CsRbK2Ca4Bi4 (I4mm) by r²SCAN → hole mass (harmonic mean over directions) 2.276 m_e
LaNa₂O₆Ru (Fm-3m) by r²SCAN → volume 14.9 Å³ per atom
L12 Ni3Ge (Pm-3m) by GGA-PBEsol → density of states within about 0.2 eV of the Fermi level 0.592 states/eV per atom, mean Fermi velocity 1.441 10⁵ m/s, shear modulus (Hill average) 98.54 GPa, Young's modulus (Hill average) 256.8 GPa, elastic constant C11 313.8 GPa, elastic constant C12 169.2 GPa; vs measured: C11 263 GPa (single crystal), C12 143 GPa (single crystal)
FeIr₃ (Pm-3m) by PET-OMat-S (machine-learned potential) (remark: not the ground state) → volume 13.9 Å³ per atom
Au₄Pd₃Ta₂ (C2/m) by r²SCAN → formation energy -0.25 eV per atom
B₄Rh₂Ta (Immm) by r²SCAN → volume 9.5 Å³ per atom
CdMg₂SnTe₄ (I-4) by PET-MAD-S 1.6 (machine-learned potential) → bulk modulus 34 GPa
Ca2SiS4 (P21/m), on the lattice of Sr2SiS4 by MS-B86bl → calculated band gap 3.20 eV
MoReTe4 (P-6m2) by LAK (remark: doubtful: it includes the strain energy of another functional's geometry) → formation energy 0.01 eV per atom
Pd₂S₃ (R-3m) by r2SCAN+rVV10 → density of states within about 0.2 eV of the Fermi level 0.288 states/eV per atom
NpO₅S, freestanding sheet, +1.2% biaxial strain in its plane by HISS → calculated band gap 4.18 eV
As₂CaFeO₆ (R3) by PBEsol+SOC → magnetic moment 0.40 μB per atom
GeSi₅Ti₃ (C2) by r²SCAN → volume 14.3 Å³ per atom
Sc2Ga4AlInO12 (C2), +2% uniaxial strain along [100] by r²SCAN → electron effective mass 0.35 electron masses
bcc Sr, -0.75% biaxial strain in the (111) plane by GGA-PBEsol → volume 50.4 Å³ per atom; vs measured: unstrained Sr (Fm-3m): volume 56.32 Å³/atom (diffraction)
As₃Sc₂Ti (I4/mmm) by GGA-PBEsol → volume 18.7 Å³ per atom
Hf₄STe (P-6m2), P-6m2 order with 50% unlike pairs by GGA-PBEsol → volume 20.9 Å³ per atom
cubic Laves phase Ni₂Pu by PBEsol+SOC (remark: doubtful: the run may have ended in a false, metastable or unconverged electronic or spin state) → density of states within about 0.2 eV of the Fermi level 3.105 states/eV per atom, largest spin moment on one atom 0.017 μB
Ti2W7 (P-3m1), +2.4% uniaxial strain along [1-100] by r²SCAN → volume 16.0 Å³ per atom
CaMg3La2Pt4 (C222) by SCAN (remark: doubtful: it includes the strain energy of another functional's geometry) → formation energy -1.04 eV per atom
Hf₂N₄TiZr (Pmmm) by r²SCAN → bulk modulus 275 GPa
ClRhTe (C2/m) by rev-vdW-DF2 → formation energy -0.58 eV per atom
AgAl₂Cu₃Mo₂ (P4mm) by SG4 → density of states within about 0.2 eV of the Fermi level 0.425 states/eV per atom
RbSc2TlSe4 (P-6m2), on the lattice of RbY2TlSe4 by HSE12s (remark: doubtful) → electron effective mass 1.43 electron masses